First-principles data

According to GGA-PBEsol, Heusler LiAg2In in Fm-3m, no. 225 has an elastic constant C44 of 45.32 GPa and a Poisson's ratio (Hill average) of 0.375.
According to PET-OMat-S (machine-learned potential), LaYCo6Sn4 in P6/mmm has an elastic constant C44 of 66.21 GPa, a Poisson's ratio (Hill average) of 0.254, a longitudinal speed of sound in a polycrystal of 5.038 km/s, a transverse speed of sound in a polycrystal of 2.894 km/s and an elastic Debye temperature of 366.1 K.
According to MACE-MPA-0 (machine-learned potential), vanadium tungsten hafnium carbide (V2WHf2C5) in R-3m, no. 166 has an elastic constant C44 of 216.5 GPa, a Poisson's ratio (Hill average) of 0.265, a longitudinal speed of sound in a polycrystal of 7.091 km/s, a transverse speed of sound in a polycrystal of 4.012 km/s and an elastic Debye temperature of 604.8 K.
According to SevenNet-l3i5 (machine-learned potential), vanadium niobium carbide (VNbC2) in P-6m2, no. 187 has an elastic constant C44 of 74.45 GPa and a Poisson's ratio (Hill average) of 0.373.
According to SevenNet-l3i5 (machine-learned potential), calcium lead niobium oxide (CaPbNb2O6) in P4/mmm, no. 123 has an elastic constant C44 of 32.41 GPa, a Poisson's ratio (Hill average) of 0.336, a longitudinal speed of sound in a polycrystal of 6.107 km/s, a transverse speed of sound in a polycrystal of 3.034 km/s and an elastic Debye temperature of 425.3 K.
At the AM05 level, titanium nitride (TiN) in Fm-3m, no. 225 (lattice parameters set to ZrN values) shows an elastic constant C44 of 126.1 GPa, a Poisson's ratio (Hill average) of 0.130, a longitudinal speed of sound in a polycrystal of 6.850 km/s, a transverse speed of sound in a polycrystal of 4.467 km/s and an elastic Debye temperature of 640.9 K. Experimentally, unstrained TiN (B1, Fm-3m) has a Debye temperature of 636 K (calorimetric, computed per mole of metal atoms only, low-temperature specific heat). Experimentally, unstrained TiN (cubic, Fm-3m) has a Poisson's ratio of 0.19.
At the BLYP level, YIr intermetallic in Pm-3m, no. 221 (lattice parameters set to LuIr values) shows an elastic constant C44 of 58.14 GPa.
At the SevenNet-0 (machine-learned potential) level, titanium chromium carbide (TiCrC) in P3m1, no. 156 shows an elastic constant C44 of 65.93 GPa, a Poisson's ratio (Hill average) of 0.234, a longitudinal speed of sound in a polycrystal of 6.606 km/s, a transverse speed of sound in a polycrystal of 3.895 km/s and an elastic Debye temperature of 569.0 K.
According to Tersoff (force field), Ge9 Si1 in I-4m2, no. 119 has an elastic constant C44 of 67.31 GPa.
At the PET-OMat-S+D3(BJ) (machine-learned potential) level, wurtzite InN shows an elastic constant C44 of 52.77 GPa, a Poisson's ratio (Hill average) of 0.308, a Vickers hardness (empirical estimate) of 8.541 GPa, a longitudinal speed of sound in a polycrystal of 5.478 km/s, a transverse speed of sound in a polycrystal of 2.886 km/s and an elastic Debye temperature of 383.3 K. Experimentally, it has a Knoop hardness of 1140 kgf/mm² (wurtzite) and a Debye temperature of 660 K (298 K). Experimentally, InN (P63mc) has a C44 of 55 GPa (film, grazing-incidence inelastic x-ray scattering).
According to EAM (force field), Fe3Co2Pd intermetallic in P-3m1, no. 164 has an elastic constant C44 of 54.13 GPa.
According to MACE-MPA-0 (machine-learned potential), Sn5Si3 in P3m1 has an elastic constant C44 of 14.87 GPa, a Poisson's ratio (Hill average) of 0.359, a Vickers hardness (empirical estimate) of 2.501 GPa, a longitudinal speed of sound in a polycrystal of 3.972 km/s, a transverse speed of sound in a polycrystal of 1.862 km/s and an elastic Debye temperature of 202.1 K.
According to PET-MAD-S 1.6 (machine-learned potential), cesium rubidium hafnium fluoride (CsRbHfF6) in P3m1, no. 156 has an elastic constant C44 of 14.48 GPa, a Poisson's ratio (Hill average) of 0.292, a longitudinal speed of sound in a polycrystal of 2.958 km/s, a transverse speed of sound in a polycrystal of 1.604 km/s and an elastic Debye temperature of 202.3 K.
According to PET-OMAD-S (machine-learned potential), WC-type NbN has an elastic constant C44 of 184.0 GPa.
At the PET-OMAD-S+D3(BJ) (machine-learned potential) level, B3AlP4 in P-4m2 shows an elastic constant C44 of 84.02 GPa, a Poisson's ratio (Hill average) of 0.241, a Vickers hardness (empirical estimate) of 13.04 GPa, a longitudinal speed of sound in a polycrystal of 9.348 km/s, a transverse speed of sound in a polycrystal of 5.458 km/s and an elastic Debye temperature of 764.0 K.
At the PET-OMat-S (machine-learned potential) level, TaNbC2 in P-6 shows an elastic constant C44 of 116.8 GPa, a Poisson's ratio (Hill average) of 0.296, a longitudinal speed of sound in a polycrystal of 6.340 km/s, a transverse speed of sound in a polycrystal of 3.415 km/s and an elastic Debye temperature of 490.8 K.
At the EAM (force field) level, PtCu2Al2 intermetallic in R3m, no. 160 (remark: doubtful: it relaxed to a cell whose proportions differ from the given one's by over 8%) shows an elastic constant C44 of 32.19 GPa, a Poisson's ratio (Hill average) of 0.355, a longitudinal speed of sound in a polycrystal of 4.384 km/s, a transverse speed of sound in a polycrystal of 2.079 km/s and an elastic Debye temperature of 288.0 K.
According to PET-OMat-S+D3(BJ) (machine-learned potential), indium gallium telluride (InGa3Te4) in P3m1, no. 156 has an elastic constant C44 of 11.52 GPa and a Poisson's ratio (Hill average) of 0.253.
According to PET-MAD-S 1.6+D3(BJ) (machine-learned potential), scandium indium aluminum nitride (Sc3InAl4N8) in R-3m, no. 166 has an elastic constant C44 of 163.0 GPa, a Poisson's ratio (Hill average) of 0.200, a longitudinal speed of sound in a polycrystal of 9.591 km/s, a transverse speed of sound in a polycrystal of 5.875 km/s and an elastic Debye temperature of 903.1 K.
According to PET-MAD-S 1.6 (machine-learned potential), silver copper aluminum sulfide (AgCuAl2S4) in I-4, no. 82 has an elastic constant C44 of 33.12 GPa, a Poisson's ratio (Hill average) of 0.345, a longitudinal speed of sound in a polycrystal of 5.378 km/s, a transverse speed of sound in a polycrystal of 2.613 km/s and an elastic Debye temperature of 323.3 K.
At the MACE-MPA-0+D3(BJ) (machine-learned potential) level, Lu2GaAlO6 in P-6m2 shows an elastic constant C44 of 129.6 GPa, a Poisson's ratio (Hill average) of 0.296, a longitudinal speed of sound in a polycrystal of 5.985 km/s, a transverse speed of sound in a polycrystal of 3.221 km/s and an elastic Debye temperature of 473.7 K.
According to PET-OMat-S (machine-learned potential), GaBP2 in R3m has an elastic constant C44 of 67.15 GPa, a Poisson's ratio (Hill average) of 0.219, a Vickers hardness (empirical estimate) of 10.88 GPa, a longitudinal speed of sound in a polycrystal of 7.370 km/s, a transverse speed of sound in a polycrystal of 4.422 km/s and an elastic Debye temperature of 577.3 K.
At the MACE-MPA-0 (machine-learned potential) level, K3IBr2 in P-3m1 shows an elastic constant C44 of 8.33 GPa.
At the SevenNet-0 (machine-learned potential) level, barium lead tin oxide (BaPbSn2O6) in P4/mmm, no. 123 shows an elastic constant C44 of 71.77 GPa.
At the PET-OMat-S (machine-learned potential) level, Li3Mg5 intermetallic in P3m1, no. 156 shows an elastic constant C44 of 12.70 GPa.
At the WC level, indium gallium antimonide (InGaSb2) in P3m1, no. 156 (remark: doubtful) shows an elastic constant C44 of 19.26 GPa, a Poisson's ratio (Hill average) of 0.289, a Vickers hardness (empirical estimate) of 3.369 GPa, a longitudinal speed of sound in a polycrystal of 3.690 km/s, a transverse speed of sound in a polycrystal of 2.009 km/s and an elastic Debye temperature of 209.8 K.
According to SevenNet-0 (machine-learned potential), Ge2 Mg1 O6 Zn1 in R3, no. 146 has an elastic constant C44 of 43.15 GPa.
At the PET-OMat-S (machine-learned potential) level, potassium scandium iron oxide (KScFe2O4) in P4/mmm, no. 123 shows an elastic constant C44 of 5.45 GPa.
At the GGA-PBE level, Ni3Sb in Pm-3m shows an elastic constant C44 of 63.20 GPa, a Poisson's ratio (Hill average) of 0.336, a longitudinal speed of sound in a polycrystal of 5.099 km/s, a transverse speed of sound in a polycrystal of 2.532 km/s and an elastic Debye temperature of 356.6 K.
At the GGA-PBEsol level, CoCuNiSn in F-43m shows an elastic constant C44 of 97.52 GPa.
At the PET-OMat-S (machine-learned potential) level, C1 Si7 in P-4m2, no. 115 shows an elastic constant C44 of 78.88 GPa, a Poisson's ratio (Hill average) of 0.235, a Vickers hardness (empirical estimate) of 9.842 GPa, a longitudinal speed of sound in a polycrystal of 8.732 km/s, a transverse speed of sound in a polycrystal of 5.142 km/s and an elastic Debye temperature of 652.6 K.
At the SevenNet-l3i5 (machine-learned potential) level, CuZn5O6 in P3m1 shows an elastic constant C44 of 24.50 GPa.